First-principles data

* rock-salt MgSe: DFT-PBEsol hole mass (harmonic mean over directions) 0.343 m_e, shear modulus (Hill average) 44.57 GPa, Young's modulus (Hill average) 109.0 GPa, elastic constant C11 127.9 GPa, elastic constant C12 34.35 GPa
* D022 Pd3Nb in I4/mmm, no. 139: DFT (r2SCAN) volume 15 Å³/atom; vs lab value: volume 14.90 Å³/atom (diffraction)
* gamma-TiAl in P4/mmm: PET-OMat-S (machine-learned potential) volume 16 Å³/atom
* Ti2CuAl in P4/mmm: DFT (r2SCAN) density of states within about 0.2 eV of the Fermi level 1.156 states/eV per atom, mean Fermi velocity 2.972 10⁵ m/s, Drude plasma energy (mean over directions) 5.042 eV, resistivity times mean free path, ρλ (mean over directions) 7.248 10⁻¹⁶ Ω m²
* HfZrC2 in P4/mmm: DFT-PBEsol density of states within about 0.2 eV of the Fermi level 0.142 states/eV per atom, Drude plasma energy (mean over directions) 3.257 eV, Drude plasma energy (in the basal plane) 3.256 eV, Drude plasma energy (along c) 3.258 eV, resistivity times mean free path, ρλ (mean over directions) 29.81 10⁻¹⁶ Ω m², resistivity times mean free path, ρλ (in the basal plane) 30.08 10⁻¹⁶ Ω m²
* hafnium vanadium tungsten carbide HfVWC2 in R3m, no. 160: DFT-PBEsol phonon-limited resistivity at 300 K 20 μΩ cm
* indium gallium phosphide InGaP2 in P3m1, no. 156, on the lattice of InAlP2: r²SCAN+rVV10 mean electron effective mass 0.12 m_e; vs lab value: InGaP2 (alloy, F-43m): electron mass 0.092 m_e (film, optically detected cyclotron resonance)
* rock-salt SrSe: PET-OMAD-S (machine-learned potential) longitudinal speed of sound in a polycrystal 4.046 km/s, transverse speed of sound in a polycrystal 2.398 km/s, elastic Debye temperature 255.2 K
* 3C-SiC in F-43m, no. 216: PBE+D3(BJ) mean electron effective mass 0.29 m_e; vs lab value: electron mass 0.31 m_e (zincblende)
* CsCl-type GaIr in Pm-3m, no. 221, on the lattice of IrAl: hybrid DFT (HSE06) calculated band gap 0.0 eV
* Al3P2N in P3m1, no. 156: DFT (LDA) lowest optical phonon at the zone centre (negative if imaginary) 88.18 cm⁻¹
* InAlN2 in R3m, +0.8% biaxial strain in the (0001) plane: DFT-PBEsol volume 13 Å³/atom
* Nb, -1.5% biaxial strain in the (001) plane: MACE-MPA-0 (machine-learned potential) volume 18 Å³/atom; vs lab value: unstrained Nb (Im-3m): volume 18.07 Å³/atom (diffraction)
* B1 TiC: DFT (LDA) density of states within about 0.4 eV of the Fermi level 0.155 states/eV per atom
* intermetallic ZrAg2Zn in Fm-3m, no. 225: r²SCAN+rVV10 density of states within about 0.2 eV of the Fermi level 0.342 states/eV per atom, mean Fermi velocity 6.046 10⁵ m/s
* zirconium hafnium carbide ZrHfC in R3m, no. 160: DFT-PBEsol phonon-limited resistivity at 300 K 22 μΩ cm